With PBE, we obtain for the (001) face of ScAlO3 (scandium aluminate) in C2/m (thickness t = 19.2 Å) an ionisation energy of 6.1 eV.

Calculations on the (100) face of aluminum gallium nitride AlGa2N3 in Imm2 (thickness t = 6.3 Å) with r2SCAN yield an ionisation energy of 5.9 eV.

With revPBE+D3(BJ), we obtain for the (11-20) face of In2Al3P3As2 in R3m (thickness t = 6.1 Å) an ionisation energy of 5.2 eV.

With PBE, we obtain for the (010) face of Al4P2AsSb in Cm (thickness t = 8.1 Å) an ionisation energy of 5.3 eV.

With AM05, we obtain for the (110) face of cubic SbNa3 (thickness t = 5.3 Å) an ionisation energy of 2.4 eV. When SbNa3 (P63/mmc) is measured, the ionisation energy is 3.1 eV (film, effective photoemission threshold of photocathode).

With HSE06@PBE, we obtain for the (0001) surface of β-Si3N4 in P63/m (7.3 Å film) an ionisation energy of 6.7 eV.

Calculations on a sheet of Al2SeS in R3m (1 layer) with HSE06@PBE (remark: doubtful) yield an ionisation energy of 6.6 eV.

Calculations on a neutral S-on-Mo antisite in a sheet of WMoS4 (36-atom cell) with PBE yield an ionisation energy of 5.4 eV.

With PBEsol, we obtain for the (11-20) face of ZrSiC2 in P3m1 (thickness t = 6.6 Å) an ionisation energy of 3.9 eV.

With HSE06@PBE, we obtain for a sheet of SnF4 (tin(IV) fluoride) in I4/mmm (3 monolayers) an ionisation energy of 12.6 eV.

Calculations on a sheet of NaOH (sodium hydroxide) with r2SCAN yield an ionisation energy of 5.3 eV.

Calculations on a sheet of SnPtS2Se2 in C2/m (3 monolayers) with r2SCAN+rVV10+SOC yield an ionisation energy of 5.6 eV.

With PBE, we obtain for the (110) face of potassium sodium chloride K2NaCl3 in I4/mmm (thickness t = 6.2 Å) an ionisation energy of 6.3 eV.

With PBEsol, we obtain for the (010) face of HfTiO4 (hafnium titanate) in P21/m (thickness t = 5.8 Å) an ionisation energy of 7.6 eV.

With rSCAN, we obtain for the (100) face of Al2PAs in Pmn21 (thickness t = 5.9 Å) an ionisation energy of 5.7 eV.

With r2SCAN, we obtain for a sheet of Na2ReI4Br2 an ionisation energy of 6.5 eV.

With LDA, we obtain for the (110) face of zinc-blende ZnTe (thickness t = 8.5 Å) an ionisation energy of 5.3 eV. In the lab, the (110) surface of ZnTe (F-43m) shows an ionisation energy of 5.76 eV ((110) face).

Calculations on a sheet of In3AlGa2S3Se3 with vdW-DF (remark: doubtful) yield an ionisation energy of 5.5 eV.

With PBEsol, we obtain for the (010) face of Li3AlGa2S3Se3 in Cm (thickness t = 5.5 Å) an ionisation energy of 5.0 eV.

With HSE06, we obtain for a sheet of H3OCl an ionisation energy of 9.0 eV.

Calculations on the (100) face of gallium aluminum arsenide GaAlAs2 in Pmn21 (thickness t = 10.1 Å) with LDA yield an ionisation energy of 5.3 eV.

Calculations on the (11-20) face of silicon-XII (11.8 Å layer with hydrogen surface passivation) with PBE yield an ionisation energy of 4.6 eV.

Calculations on the (11-20) surface of MgZnO2 in R-3m (8.9 Å film) with LDA yield an ionisation energy of 5.1 eV.

Calculations on a sheet of SnO in Pmn21 (2 layers) with HSE06@PBE yield an ionisation energy of 5.8 eV. In the lab, SnO (P4/nmm) shows an ionisation energy of 4.65 eV (film, p-type, measured in air, photoelectron spectroscopy in air).